DFT results

Calculations on Bi3Cs4N4Sb (Cm) with PET-OMAD-S (machine-learned potential) yield a v_t (polycrystal) of 1.125 km/s and a Debye temperature Θ_D from the average sound velocity of 110.9 K.

Calculations on Fr2K2OI2 (I4/mmm) with hybrid DFT (HSE06) yield a calculated direct band gap of 2.330 eV.

With DFT (LDA), we obtain for Cs2Na2Te4Ti (C222) an atomic volume of 38.1 A^3/atom.

Calculations on CdHg3Se8Zn4 (P3m1) with hybrid DFT (HSE06) yield a calculated direct band gap of 0.691 eV.

With BLYP, we obtain for InLa2Zn (Pmm2) (remark: doubtful: it includes the strain energy of another functional's geometry) an E_form of -0.38 eV atom⁻¹.

With hybrid DFT (HSE06), we obtain for Ag4Br2ClH (P2/m) a calculated energy band gap of 0.97 eV.

Calculations on CdSSeZn (P-6m2) with mBEEF yield a calculated direct band gap of 1.068 eV. Experimentally, Cd0.5Zn0.5S0.5Se0.5 (wurtzite, P63mc) has a band gap of 2.45 eV (film, 300 K, optical transmission).

With hybrid DFT (HSE06), we obtain for GaZnZr2 (P4/mmm) a near-Fermi-level density of states (DOS, window half-width ≈ 0.2 eV) of 0.697 states/eV per atom and an average v_F of 3.675 10⁵ m/s.

With r2SCAN+rVV10, we obtain for Ge4Sn (Imma) an E_form of 0.04 eV atom⁻¹.

Calculations on BaCu2P4 (Fddd) with DFT-PBEsol yield an atomic volume of 19.6 A^3/atom.

With DFT (r2SCAN), we obtain for Ga4N3P (Cm) an E_form of -0.41 eV atom⁻¹.

Calculations on BrF2IO2Pb4 (Cmm2) with hybrid DFT (HSE06) yield an E_form of -1.49 eV atom⁻¹.

Calculations on AgAuSn8 (C222) ((100) biaxial strain, ε = +2%) with DFT (r2SCAN) (remark: doubtful) yield a near-Fermi-level density of states (DOS, window half-width ≈ 0.2 eV) of 0.418 states/eV per atom and a ΔE vs. the undeformed cell of 5.674 meV/atom.

With hybrid DFT (HSE06), we obtain for B2 TiCo (Pm-3m) (+1% biaxial strain in the (110) plane) (remark: doubtful) a calculated energy band gap of 0.00 eV. In experiments on unstrained TiCo (Pm-3m), the band gap is 0 eV (a metal, no gap).

With DFT-PBEsol, we obtain for BaGaRh2 (R-3m) an incompressibility of 76 GPa.

Calculations on CGeSi (P3m1) (under uniaxial strain of -2% in the [0001] direction) with DFT (r2SCAN) yield a unit cell dimension a of 3.370 Å, a unit-cell parameter c of 8.500 Å, a density of 4.478 g/cm^3, a ⟨d_NN⟩ of 1.959 Å, a minimum first-shell coordination distance d_min of Ge of 1.961 Å and a longest Ge–X distance (X = first-shell neighbor) of 2.046 Å.

Calculations on SSe2TeZn4 (Amm2) with DFT-PBEsol yield a v_t (polycrystal) of 2.318 km/s and a Debye temperature Θ_D from the average sound velocity of 271.6 K.

With MACE-MPA-0+D3(BJ) (machine-learned potential), we obtain for Ba3O2P2S6 (P-3m1) an E_form of -1.79 eV atom⁻¹.

With DFT-PBEsol, we obtain for AuLiP2 (C2/m) an atomic volume of 18.4 A^3/atom.

Calculations on CMo2N2Ta (Cm) with PET-OMat-S (machine-learned potential) yield an incompressibility of 347 GPa.

Calculations on As4Ge2MgZn (I-4) with hybrid DFT (HSE06) yield an E_form of -0.29 eV atom⁻¹.

With DFT (r2SCAN), we obtain for lanthanum sulfofluoride (LaSF) (P-6m2) a density of 5.298 g/cm^3, a ⟨d_NN⟩ of 2.631 Å, a unit cell dimension a of 4.133 Å, a unit-cell parameter c of 4.025 Å and a shortest interatomic distance involving La of 2.386 Å. Experimentally, LaSF (tetragonal PbFCl type, P4/nmm) has a density of 5.581 g/cm³ (X-ray density).

Calculations on Hg3Se2Te (C2) with PET-OMat-S+D3(BJ) (machine-learned potential) yield an atomic volume of 27.6 A^3/atom.

With N12, we obtain for CuKS (Cmcm) (remark: doubtful: it includes the strain energy of another functional's geometry) an E_form of -0.67 eV atom⁻¹.

With hybrid DFT (HSE06), we obtain for VW3 (Fm-3m) an E_form of -0.10 eV atom⁻¹.

With MACE-MPA-0 (machine-learned potential), we obtain for Al4NP3 (P3m1) an atomic volume of 18.2 A^3/atom.

Calculations on ZrPbS3Se (Cmc21) with r2SCAN+D3(BJ) yield an atomic volume of 24.7 A^3/atom.

With evGW@r2SCAN, we obtain for CaCl2N2 (C2/m) ((001) biaxial strain, ε = +1.6%) a calculated direct band gap of 11.01 eV.

With DFT-PBEsol, we obtain for Mg3Se5Zn2 (R-3m) an E_form of -0.90 eV atom⁻¹.

With PET-OMat-S (machine-learned potential), we obtain for Al2MgSe4 (I-4) an incompressibility of 33 GPa.

With DFT (r2SCAN), we obtain for As2AuBa2Li (P-6m2) an atomic volume of 27.4 A^3/atom.

Calculations on BGa3N2P2 (P-4m2) with vdW-DF-C09 yield an atomic volume of 13.7 A^3/atom.